Simulation summary

trigonal SnVS3Se (P3m1, #156); optB88-vdW; calculated band gap 0.00 eV
orthorhombic VRuPtAu (Pmmm, #47); DFT (PBEsol); formation energy -0.11 eV per atom
lonsdaleite Ge, +3% uniaxial strain along [1-100]; r2SCAN meta-GGA; mean transverse strain -0.466 %
wolframite-type NiMoO4 (P2/c), -2% biaxial strain in the (001) plane; DFT (PBEsol) (remark: not the ground state); net magnetic moment 0.33 μB per atom
MnP-type CoP; rev-vdW-DF2; calculated band gap 0.00 eV
trigonal SrBeSbH (P3m1, #156), -1.5% uniaxial strain along [0001]; DD-PBE0; calculated band gap 2.01 eV
MnCo2Pd (P4mm); r2SCAN meta-GGA (remark: doubtful: it relaxed to a cell whose proportions differ from the given one's by over 8%); longitudinal speed of sound in a polycrystal 5.157 km/s; transverse speed of sound in a polycrystal 2.643 km/s; elastic Debye temperature 375.2 K
trigonal CrHfAs2 (P-3m1, #164); HSE06 hybrid DFT; net magnetic moment 0.00 μB per atom
trigonal InAl3N3As (P3m1, #156); r2SCAN meta-GGA; volume 14.3 Å³ per atom
rhombohedral Al5As3P2 (R3m, #160); WC; calculated band gap 1.29 eV
CdZn3S3Te (P3m1), at 0.5 GPa; r2SCAN meta-GGA (remark: without LO-TO splitting); highest zone-center phonon frequency 336 cm⁻¹
tetragonal SrTiO3 (I4/mcm, #140), +2% uniaxial strain along [100]; optB88-vdW; calculated smallest direct gap 1.823 eV [observed: unstrained SrTiO3 (perovskite, I4/mcm): band gap 3.26 eV (single crystal, 3 K, optical absorption)]
YVO4 (P2/c); DFT (PBEsol) (remark: doubtful: it relaxed to a cell whose proportions differ from the given one's by over 8%); shear modulus (Hill average) 56.83 GPa; Young's modulus (Hill average) 151.6 GPa; Poisson's ratio (Hill average) 0.334; longitudinal speed of sound in a polycrystal 6.811 km/s; transverse speed of sound in a polycrystal 3.403 km/s [observed: YVO4 (I41/amd): Young's modulus 133 GPa, Poisson's ratio 0.33 (single crystal, Nd-doped)]
orthorhombic PtNi3Al4 (Cmmm, #65); LAK; density of states within about 0.2 eV of the Fermi level 0.392 states/eV per atom
trigonal ZnSiN2 (P3m1, #156), -0.75% uniaxial strain along [11-20]; DFT (PBEsol); energy relative to the unstrained cell 0.576 meV/atom; uniaxial stress, positive in tension -2.017 GPa
Zr2VIn (P4/mmm); HSE06 hybrid DFT; bulk modulus 112 GPa
MgCN2 (P63/mmc), +6.75% shear strain between [1-100] and [0001]; DFT-LDA; mean electronic relative permittivity 3.389; long-wavelength refractive index (mean over directions) 1.841
orthorhombic BaSb2O6 (Pbam, #55); DFT (PBEsol); bulk modulus 129 GPa
rhombohedral AlGeTe2 (R-3m, #166); SCAN; volume 25.2 Å³ per atom
hexagonal SrHOI (P6_3mc, #186), -1% biaxial strain in the (0001) plane; DFT (PBEsol); static dielectric constant 7.5
rhombohedral WO2 (R3m, #160); r2SCAN+D3(BJ); lattice constant a 2.811 Å; lattice constant c 14.97 Å; density 10.49 g/cm³; mean distance to the nearest neighbour 2.033 Å; mean distance from W to its 6 nearest neighbours 2.033 Å [observed: WO2 (δ, P21/c): density 10.82 g/cm³ (theoretical (X-ray) density)]
tetragonal CsNa2SbSe4 (I-42m, #121); SOGGA11; mean electronic relative permittivity 3.836; long-wavelength refractive index (mean over directions) 1.959
Ti2V3CN4 (P-6m2), on the lattice of Ti2Nb3CN4; DFT-LDA; net magnetic moment 0.00 μB per atom
hexagonal SrZnSn (P6_3/mmc, #194); r2SCAN-L (remark: doubtful: it includes the strain energy of another functional's geometry); formation energy -0.59 eV per atom
tetragonal Zn3S2Te (I-4m2, #119); r2SCAN meta-GGA; volume 22.3 Å³ per atom
tetragonal LaNiGe (P4/nmm, #129); r2SCAN meta-GGA; density 7.140 g/cm³; mean distance to the nearest neighbour 2.640 Å; lattice constant a 4.272 Å; lattice constant c 6.888 Å; mean distance from the Ni site to its 4 nearest neighbours 2.466 Å
trigonal RbPtO6I (P312, #149), on the lattice of KPtO6I; r2SCAN meta-GGA; lowest optical phonon at the zone centre (negative if imaginary) 92.76 cm⁻¹; mean electronic relative permittivity 3.852; long-wavelength refractive index (mean over directions) 1.963; birefringence (extraordinary less ordinary index) -0.517
rhombohedral ScTaC2 (R-3m, #166); r2SCAN meta-GGA; formation energy -0.89 eV per atom
rhombohedral RhAl (R-3m, #166); PBEsol+DMFT; largest lasting moment of a d shell in the paramagnet 0.028 μB; largest instantaneous moment of a d shell 1.120 μB; mass enhancement of the quasiparticles 1.069
orthorhombic CsK4Cl5 (Immm, #71), on the lattice of CsRb4Cl5; DD-RSH-CAM+SOC; calculated smallest direct gap 8.606 eV
triclinic ZnGaAlSO3 (P1, #1); HISS; calculated band gap 4.61 eV
orthorhombic Ag2SnGeTe4 (Fmm2, #42); r2SCAN meta-GGA; lowest optical phonon at the zone centre (negative if imaginary) 28.01 cm⁻¹